DFT results

(1-32) CsAlAs2S5 surface (space group P1, #1) by r²SCAN (remark: perhaps lowered by a distortion) -> γ_surf 0.3 J/m²
(121) TiMnAl surface (space group Imma, #74) by r²SCAN -> electron work function 4.2 eV
(103) MgNi2O3 surface (space group Immm, #71) by r2SCAN+U -> γ_surf 1.1 J/m²
ScHf5Pd16Si7 (space group Pmm2, #25) by r²SCAN -> ΔEf -0.8 eV/atom
MgCdBe2S4 (space group Pc, #7) by r2SCAN+rVV10 -> calculated E_gap 3.6 eV
(2-1-11) MgZnBeTe3 surface (space group P3_1, #144) by r2SCAN+rVV10 -> γ_surf 0.5 J/m²
La3MgO (space group Pm-3m, #221) by r2SCAN+rVV10 -> theoretical density 5.70 g/cm^3, E_compound − E_competing phases -35 meV atom⁻¹, cohesive energy 4.79 eV/atom, electronic DOS g(EF) 0.70 per eV per atom
CuI (space group Pnma) by HSE06+D3 -> calculated E_gap 2.7 eV; vs measured: CuI (sphalerite, F-43m): band gap 2.95 eV (298 K, direct)
GaNb5O12 (space group Cmmm, #65) by r²SCAN -> G-modulus 101 GPa, Young's modulus (Y) 265 GPa
CsScIr5Si2 (space group P4/mmm, #123) by r²SCAN -> net spin moment 0.0 μB/atom
Li3Zr16Zn29 (space group R32) by r²SCAN -> volume 17 Å^3/atom
Y3GeTe2 (space group Immm, #71), neutral tellurium vacancy defect (VTe), tellurium-rich environment by r2SCAN+rVV10 -> formation energy 4.2 eV
YNi7O12 (space group Im-3, #204) by r²SCAN -> theoretical density 6.29 g/cm^3, cohesive energy 4.93 eV/atom, electronic DOS g(EF) 0.16 per eV per atom
TiMnAs (space group Pnma, #62) by r²SCAN -> calculated E_gap 0.0 eV
ZrAs2 (space group P4/nmm, #129) by r²SCAN -> G-modulus 48 GPa, Young's modulus (Y) 128 GPa
(101) LiBaPd surface (space group Pnma, #62) by r²SCAN -> electron work function 2.1 eV
(01-12) MgWN2 surface (space group R3m, #160) by r²SCAN (remark: may be polar) -> γ_surf 3.0 J/m²
Lu2(CN2)3 (space group C2/m, #12) by r²SCAN -> volume 15 Å^3/atom; vs measured: Lu2(CN2)3 (R32): volume 15.16 Å³/atom (293 K, diffraction)
BaZn7Pd8F48 (space group R-3, #148) by r2SCAN0 -> net spin moment 0.0 μB/atom
K16Cd8OTe15 (space group Pmn21), (010) surface by r²SCAN (remark: on (010), O next to K, H to O) -> H2O dissociated-state energy with the fragments next to each other (r2SCAN meta-GGA) -1.46 eV
Sr3Zr4Zn10 (space group P-6m2) by r2SCAN+rVV10 -> volume 23 Å^3/atom
Ba5(BO3)3Br (space group P6_3/m, #176) by r²SCAN -> ΔEf -2.9 eV/atom
BaPdO2 (space group Cmcm, #63) by r²SCAN -> net spin moment 0.0 μB/atom
Ca3Zn3Sb4 (space group I-43d) by r²SCAN -> net spin moment 0.0 μB/atom
Fe2GaB2 (space group Cmmm), elements: metals by r²SCAN -> formation energy E_f of the most favorable swap defect between two different elements 2.07 eV
Cs3SiB11H2 (space group I4mm, #107) by r2SCAN+rVV10 -> G-modulus 29 GPa, Young's modulus (Y) 73 GPa
CsHf2PTe2 (space group P-3m1) by r2SCAN+rVV10 -> ΔEf -1.2 eV/atom
(11-1) FeTaO4 surface (space group P2/c, #13) by r²SCAN -> γ_surf 1.0 J/m²
CsBa4Ge5 (space group Cmcm, #63) by r2SCAN+rVV10 (remark: the magnetic order is undecided) -> net spin moment 0.0 μB/atom
KLuO2 (space group R-3m) by HSE06 -> calculated E_gap 5.5 eV
La2TeS2 (space group P-3m1, #164) by r2SCAN+rVV10 -> calculated E_gap 2.1 eV
Nb2WB2 (space group P4/mbm) by PBEsol -> volume 12 Å^3/atom